How well do first-principles methods describe alpha-TiNI?

Volume: calculated: r2SCAN+D4 21.06 Å³/atom; r2SCAN+rVV10 20.81 Å³/atom; PET-MAD-S 1.6+D3(BJ) (machine-learned potential) 20.44 Å³/atom; vdW-DF3-opt2 20.65 Å³/atom; rev-vdW-DF2 20.84 Å³/atom; r2SCAN+D3 20.78 Å³/atom; LDA 19.95 Å³/atom; PBE+D3(BJ) 20.43 Å³/atom; optB86b-vdW 20.8 Å³/atom; r2SCAN 21.67 Å³/atom; HSE06+D3 19.67 Å³/atom | expt.: 20.68 Å³/atom (diffraction)